Computed values

formula & space group & system & theory & remark & result & observed \\
\hline
In3As2Sb & P63mc & Sn substituting for As (site 1 of 2), 1 in 12 & SevenNet-0 (machine-learned potential) & - & energy of substitution 0.62 eV & - \\
Ni2CuSn4 & R-3m & (10-11) surface, 10.7 Å film & LDA & - & work function Φ 4.56 eV & - \\
Sr$_3$Ag$_2$In$_9$ & C2/m & neutral point defect H$_\text{i}$, 28 atoms per supercell & LDA & - & electronic DOS in a window of about ±0.4 eV centered on the Fermi energy 0.307 states/eV per atom & - \\
Cs$_2$LiAlCl$_6$ & Fm$\bar{3}$m & point defect Pb$_\text{Al}$, 1 out of 4 & RS-DDH & - & calculated maximum bandgap in the neighbourhood of the Fermi energy 4.558 eV; calculated energy gap between occupied and unoccupied states 2.005 eV; total spin magnetic moment of the cell 1 μB; maximum spin magnetic moment on a single atom 0.269 μB & - \\
Ga3Al4P2As5 & R3m & Se substituting for As (site 1 of 5), 1 in 15 & rSCAN & doubtful: it includes the strain energy of another functional's geometry & energy of substitution 0.77 eV & - \\
Na2H4BO4Cl & P4/nmm & Se substituting for Cl, 1 in 4 & r2SCAN & - & lattice parameter a 7.274 Å; unit-cell parameter c 4.816 Å; average nearest-neighbor distance at the 4-coordinate dopant site 2.313 Å; relative change in mean atomic volume 1.808 % & - \\
ordered TiVGe$_{0.5}$Si$_{0.5}$ & P4mm & point defect Ta$_\text{V}$, 1 out of 8 & SG4 & doubtful: it includes the strain energy of another functional's geometry & energy of substitution 0.47 eV & - \\
Y2PdPtAs2 & Pmc21 & - & MACE-MPA-0 (machine-learned potential) & - & V/N 20.3 A^3/atom & - \\
(100)-oriented La$_8$Al$_2$Ge surface & C2/m & 8.8 Å thick layer & HSEsol & - & calculated electronic band gap 0.00 eV & - \\
Sr$_2$Pd$_2$Au$_2$As$_2$BiSb & Imma & - & PBEsol & - & E$_{form}$ -0.61 eV atom⁻¹ & - \\
BaMgCuAs$_2$ & I$\bar{4}$m2 & - & MACE-MPA-0 (machine-learned potential) & without LO-TO splitting & maximum zone-center phonon frequency (no LO-TO splitting) 255 cm-1 & - \\
Ta$_2$Nb$_2$MoSe$_{10}$ & R3m & neutral point defect V$_\text{Ta}$ (site 2 of 2), 45 atoms per supercell & r2SCAN+D3(BJ) & - & electronic DOS in a window of about ±0.4 eV centered on the Fermi energy 0.541 states/eV per atom & - \\
SrMnSn & P4/nmm & - & r2SCAN & - & lattice parameter a 4.677 Å; unit-cell parameter c 7.697 Å & a = 4.659, c = 7.743 Å (diffraction) \\
LiO$_2$ (lithium superoxide) & Pa$\bar{3}$ & (001) surface plane, 7.2 Å thick layer & r2SCAN & - & work function Φ 5.69 eV & - \\
GaAlNSb & Cc & point defect As$_\text{N}$, 1 out of 8 & r2SCAN & - & lattice parameter a 7.631 Å; cell length b 7.607 Å; unit-cell parameter c 6.395 Å; average nearest-neighbor distance at the 4-coordinate dopant site 2.409 Å; relative change in mean atomic volume 4.948 % & - \\
Bi$_3$PS$_3$ & P2$_1$/m & - & r2SCAN & doubtful: it includes the strain energy of another functional's geometry & E$_{form}$ -0.23 eV atom⁻¹ & - \\
Ag3Cu3P2S8 & P1 & Zn substituting for Cu (site 2 of 3), 1 in 6 & HSE06 & - & energy of substitution 0.61 eV & - \\
Mg$_2$ZnO$_3$ & C2/c & - & PBEsol+D3(BJ) & doubtful: it includes the strain energy of another functional's geometry & E$_{form}$ -2.40 eV atom⁻¹ & - \\
PtNi$_3$GeSi$_3$ & R3 & neutral point defect V$_\text{Si}$, 32-atom supercell, referenced to the pure elements & PBEsol & - & formation energy -0.71 eV & - \\
SrRhNiGa$_2$ & I$\bar{4}$m2 & - & HSE06 & - & electronic DOS in a window of about ±0.2 eV centered on the Fermi energy 0.289 states/eV per atom & - \\
(100)-oriented Ag$_2$SiS$_3$ surface & Cmc2$_1$ & 5.7 Å thick layer & LAK & doubtful: it includes the strain energy of another functional's geometry & E$_{surf}$ 0.25 J m-2 & - \\
Sc$_5$PdGa$_4$ & P4/mmm & neutral point defect Sc$_\text{Pd}$, 40 atoms per supercell & r2SCAN & - & electronic DOS in a window of about ±0.4 eV centered on the Fermi energy 0.610 states/eV per atom & - \\
Ba$_4$BO$_7$ & P1 & intermediate defect pair & optB86b-vdW & doubtful: it includes the strain energy of another functional's geometry & energy change ΔE on forming the pair from isolated defects -0.850 eV & - \\
In3GaSe4 & P3m1 & Hg substituting for Ga, 1 in 4 & r2SCAN+D3(BJ) & - & energy of substitution 1.11 eV & - \\
SrSi$_2$ (strontium disilicide) & P$\bar{3}$m1 & - & PBEsol & - & second-order elastic constant C$_{33}$ 68.67 GPa; second-order elastic constant C$_{44}$ 47.76 GPa; VRH Poisson's ratio 0.238; longitudinal sound velocity v$_l$ (polycrystalline) 5.606 km s⁻¹; isotropic aggregate V$_S$ 3.288 km s⁻¹; elastic Debye temperature θ$_D$ 382.9 K & SrSi2 (P4332): Debye temperature = 380 K (polycrystal, from elastic constants, quoted from Hashimoto et al.) \\
(100)-oriented Sr$_3$AsBi surface & Pmmn & 9.6 Å thick layer & r2SCAN+SOC & - & IP 3.78 eV & - \\
Sn$_2$SiSe$_4$ & Cm & - & PBEsol & - & V/N 28.4 A^3/atom & - \\
Ba2Sr2Zn & Fmmm & - & r2SCAN & - & electronic DOS in a window of about ±0.4 eV centered on the Fermi energy 1.098 states/eV per atom & - \\
B$_2$Al$_8$P$_2$Sb$_7$As & Pm & - & HSE12s & - & calculated electronic band gap 0.38 eV & - \\
RaGa$_2$SiSe$_6$ & P1 & neutral point defect V$_\text{Se}$ (site 5 of 6), 30 atoms per supercell & HSE06 & - & mean radial shift ⟨Δr⟩ of the defect's first neighbours (negative if inward) -0.410 Å; largest displacement magnitude among host-lattice atoms 0.608 Å & - \\
LuWN$_3$ & C2/c & - & SevenNet-l3i5 (machine-learned potential) & - & elastic Debye temperature θ$_D$ 286.4 K & - \\
Pb$_7$S$_2$Se$_2$Te$_3$ & P$\bar{1}$ & neutral point defect Pb$_\text{Se}$, 28-atom supercell, referenced to the pure elements & r2SCAN & - & formation energy 2.94 eV & - \\